DFT results

- Hf2V2CN3 in No. 65: DFT (r2SCAN) electron-phonon coupling constant λ 0.617, electrons' mean free path at 300 K 3.330 nm
- trigonal BaSi2 in P-3m1, -1.6% uniaxial strain along [11-20]: DFT-PBEsol electron-phonon coupling constant λ 0.404, electrons' mean free path at 300 K 8.113 nm
- TiIrRuCu in No. 47: DFT (r2SCAN) electron-phonon coupling constant λ 0.438, electrons' mean free path at 300 K 4.397 nm
- Ir3Mg in Cmmm, on the lattice of Ir3Zn: DFT (r2SCAN) electron-phonon coupling constant λ 0.530, electrons' mean free path at 300 K 5.209 nm
- ScAgZn2 in No. 225: DFT (r2SCAN) electron-phonon coupling constant λ 0.409, electrons' mean free path at 300 K 7.048 nm
- Co2C in Pnnm: DFT-PBEsol electron-phonon coupling constant λ 0.149, electrons' mean free path at 300 K 9.573 nm
- Zr3WIn2C2 in P3m1: DFT (r2SCAN) (remark: doubtful) electron-phonon coupling constant λ 0.288
- cubic rhenium(VI) oxide: DFT-PBEsol electron-phonon coupling constant λ 0.201, electrons' mean free path at 300 K 26.45 nm
- Ni2Ge in Pmmn: DFT-PBEsol electron-phonon coupling constant λ 0.200, electrons' mean free path at 300 K 11.45 nm
- Ca2IrPtN2 in No. 47: DFT-PBEsol (remark: doubtful) electron-phonon coupling constant λ 0.147, electrons' mean free path at 300 K 26.98 nm
- V3Ru in No. 63: DFT-PBEsol electron-phonon coupling constant λ 0.253, electrons' mean free path at 300 K 11.44 nm
- SrZn2 in No. 65: DFT (r2SCAN) (remark: doubtful: the cell's symmetry or starting geometry may have kept it from a lower structure) electron-phonon coupling constant λ 0.530, electrons' mean free path at 300 K 6.405 nm
- TiTaMo2 in F-43m: DFT (r2SCAN) electron-phonon coupling constant λ 0.667, electrons' mean free path at 300 K 4.205 nm
- Co4HfNbSi4 in No. 65, at the lattice parameters of Co4HfZrSi4: DFT (r2SCAN) electron-phonon coupling constant λ 0.264, electrons' mean free path at 300 K 7.451 nm
- MgZr3C in Pm-3m: DFT (r2SCAN) electron-phonon coupling constant λ 0.353, electrons' mean free path at 300 K 5.077 nm
- Zr2WSi6 in C222: DFT (r2SCAN) electron-phonon coupling constant λ 0.279, electrons' mean free path at 300 K 13.25 nm
- V3Co in No. 223: DFT (r2SCAN) electron-phonon coupling constant λ 0.258, electrons' mean free path at 300 K 6.564 nm
- niobium digermanide (NbGe2) in No. 70: DFT (r2SCAN) electron-phonon coupling constant λ 0.502, electrons' mean free path at 300 K 5.266 nm [lab value: NbGe2 (P6222): electron–phonon coupling constant = 0.51 (by McMillan's formula from the critical temperature, from the heat capacity, on a single crystal)]
- Ta3W5 in No. 229: DFT (r2SCAN) electron-phonon coupling constant λ 0.197, electrons' mean free path at 300 K 22.28 nm
- YZrAg4 in No. 65: DFT (r2SCAN) electron-phonon coupling constant λ 0.173, electrons' mean free path at 300 K 12.03 nm
- TaWNb2C4 in No. 25, at the lattice parameters of TaWMo2C4: DFT-PBEsol electron-phonon coupling constant λ 0.759, electrons' mean free path at 300 K 2.990 nm
- YCoC2 in No. 38: DFT (r2SCAN) (remark: doubtful) electron-phonon coupling constant λ 0.261, electrons' mean free path at 300 K 5.269 nm
- HfAuZn2 in No. 225: DFT-PBEsol electron-phonon coupling constant λ 1.790, electrons' mean free path at 300 K 1.684 nm
- Ti2W2CN in No. 44: DFT (r2SCAN) electron-phonon coupling constant λ 0.848, electrons' mean free path at 300 K 2.278 nm